KPtF6 (R-3) / PBE / maximum local magnetic moment 0.36 μB / saturation magnetization 0.09 T / abs((N_↑ − N_↓)/(N_↑ + N_↓)) at E_F 100 % / FM stabilisation energy against the most favourable competing order 13 meV per magnetic atom
KCo₂Se₂ (I4/mmm) / r2SCAN+rVV10 (remark: the magnetic order is undecided) / maximum local magnetic moment 2.21 μB / saturation magnetization 0.00 T / abs((N_↑ − N_↓)/(N_↑ + N_↓)) at E_F 0.0 % / FM stabilisation energy against the most favourable competing order -2 meV per magnetic atom [measured: ordered moment = 0.6 μB (for Co, give or take 0.1, at 3.5 K, by neutron diffraction, on a powder)]
CaCu₂O₃ (Cmmm) / r²SCAN / maximum local magnetic moment 0.52 μB / saturation magnetization 0.00 T / FM stabilisation energy against the most favourable competing order -103 meV per magnetic atom [measured: CaCu2O3 (Pmmn): ordered moment = 0.2 μB (for Cu)]
KMo₂O₆ (P4/mmm) / r2SCAN+U / maximum local magnetic moment 0.25 μB / saturation magnetization 0.00 T / abs((N_↑ − N_↓)/(N_↑ + N_↓)) at E_F 0.0 % / FM stabilisation energy against the most favourable competing order -11 meV per magnetic atom
NiMnTe (F4̄3m) / r²SCAN / maximum local magnetic moment 4.12 μB / saturation magnetization 1.08 T / abs((N_↑ − N_↓)/(N_↑ + N_↓)) at E_F 63 % / FM stabilisation energy against the most favourable competing order 9 meV per magnetic atom
Mn2VO4 (Imma) / r2SCAN+U / maximum local magnetic moment 4.01 μB / saturation magnetization 0.00 T / FM stabilisation energy against the most favourable competing order -23 meV per magnetic atom
Al₂CrS₄ (I4/m) / r2SCAN+rVV10 / maximum local magnetic moment 3.45 μB / saturation magnetization 0.00 T / FM stabilisation energy against the most favourable competing order -4 meV per magnetic atom
RbMn₂(PO₄)₂ (P1̄) / r²SCAN / maximum local magnetic moment 3.69 μB / saturation magnetization 0.00 T / FM stabilisation energy against the most favourable competing order -80.2 meV per magnetic atom
MnCo₂P (I4̄) / r²SCAN / maximum local magnetic moment 3.43 μB / saturation magnetization 1.35 T / abs((N_↑ − N_↓)/(N_↑ + N_↓)) at E_F 26 % / FM stabilisation energy against the most favourable competing order 30 meV per magnetic atom
Ca₂LaAu (Pmn2₁) / r²SCAN / maximum local magnetic moment 0.09 μB / saturation magnetization 0.03 T / abs((N_↑ − N_↓)/(N_↑ + N_↓)) at E_F 4 % / FM stabilisation energy against the most favourable competing order 7 meV per magnetic atom
Mn₅Si₃ (P6₃/mcm) / PBE / maximum local magnetic moment 2.65 μB / saturation magnetization 0.00 T / abs((N_↑ − N_↓)/(N_↑ + N_↓)) at E_F 0.0 % / FM stabilisation energy against the most favourable competing order -7 meV per magnetic atom [measured: ordered moment = 2.3 μB (for Mn, the largest of the sites' moments)]
Zr4Mn5Ni3 (Amm2) / r²SCAN / maximum local magnetic moment 3.24 μB / saturation magnetization 0.47 T / abs((N_↑ − N_↓)/(N_↑ + N_↓)) at E_F 8 % / FM stabilisation energy against the most favourable competing order -98 meV per magnetic atom
Eu(OH)I2 (P21/m) / r²SCAN (remark: the magnetic order is undecided) / maximum local magnetic moment 6.29 μB / saturation magnetization 0.52 T / abs((N_↑ − N_↓)/(N_↑ + N_↓)) at E_F 93 % / FM stabilisation energy against the most favourable competing order 4 meV per magnetic atom
FeNbCl₆ (C2) / r2SCAN+U+rVV10 / maximum local magnetic moment 3.56 μB / saturation magnetization 0.18 T / FM stabilisation energy against the most favourable competing order -5 meV per magnetic atom
MgMnIrSn (F4̄3m) / r²SCAN / maximum local magnetic moment 3.90 μB / saturation magnetization 0.71 T / abs((N_↑ − N_↓)/(N_↑ + N_↓)) at E_F 97 % / FM stabilisation energy against the most favourable competing order 38 meV per magnetic atom
RbFeCl4 (Amm2) / r2SCAN+U+rVV10 / maximum local magnetic moment 3.94 μB / saturation magnetization 0.00 T / FM stabilisation energy against the most favourable competing order -210.3 meV per magnetic atom
AgCrF₃ (P1̄) / r2SCAN+U / maximum local magnetic moment 3.08 μB / saturation magnetization 0.00 T / FM stabilisation energy against the most favourable competing order -10.5 meV per magnetic atom
CsTi₂Cl₇ (P2₁/m) / r²SCAN / maximum local magnetic moment 0.75 μB / saturation magnetization 0.00 T
MgNiO₂ (P4/mmm) / HSE06+D3 / maximum local magnetic moment 1.66 μB / saturation magnetization 0.00 T / FM stabilisation energy against the most favourable competing order -136 meV per magnetic atom
Ba₄Fe₃O₈ (I4/mmm) / r2SCAN+U / maximum local magnetic moment 3.72 μB / saturation magnetization 0.00 T / FM stabilisation energy against the most favourable competing order -127 meV per magnetic atom
Mn₃PtBe (I4mm) / r²SCAN (remark: the magnetic order is undecided) / maximum local magnetic moment 3.85 μB / saturation magnetization 0.00 T / abs((N_↑ − N_↓)/(N_↑ + N_↓)) at E_F 0.0 % / FM stabilisation energy against the most favourable competing order -77 meV per magnetic atom
FeZn (P4/mmm) / r²SCAN / maximum local magnetic moment 2.73 μB / saturation magnetization 1.18 T / abs((N_↑ − N_↓)/(N_↑ + N_↓)) at E_F 38 % / FM stabilisation energy against the most favourable competing order 49 meV per magnetic atom
KMnO₂ (P2₁/m) / r2SCAN+U+rVV10 / maximum local magnetic moment 3.30 μB / saturation magnetization 0.00 T / FM stabilisation energy against the most favourable competing order -54 meV per magnetic atom
TiVO4 (P2/c) / r2SCAN+U / maximum local magnetic moment 0.79 μB / saturation magnetization 0.19 T / FM stabilisation energy against the most favourable competing order 2 meV per magnetic atom